DFT results

According to r2SCAN meta-GGA, cubic AgIn$_{2}$ (Fm$\bar{3}$m) has a V/N of 24.2 Å³/atom. In experiments on AgIn2 (I4/mcm), the volume is 22.17 Å³/atom (diffraction).
According to HSEsol, monoclinic Tl$_{4}$SiS$_{4}$ (Cc) has a V/N of 27.3 Å³/atom.
According to r²SCAN0, orthorhombic Na$_{4}$Hf$_{3}$O$_{7}$(O$_{2}$) (P2$_{1}$2$_{1}$2$_{1}$) has a V/N of 12.6 Å³/atom.
According to r2SCAN meta-GGA, monoclinic Tm$_{5}$As$_{2}$S$_{4}$ (P2/m) has a V/N of 23.1 Å³/atom.
According to rev-vdW-DF2, monoclinic AlSb(BO$_{3}$)$_{2}$ (C2) has a V/N of 13.0 Å³/atom.
According to r2SCAN meta-GGA, YTh2H6 (Cmmm) has a V/N of 13.0 Å³/atom.
According to r²SCAN+rVV10, rhombohedral NaYCd$_{2}$Te$_{2}$Se$_{2}$ (R$\bar{3}$m) has a V/N of 30.2 Å³/atom.
According to r2SCAN meta-GGA, thiospinel NiCo$_{2}$S$_{4}$ has a V/N of 14.4 Å³/atom.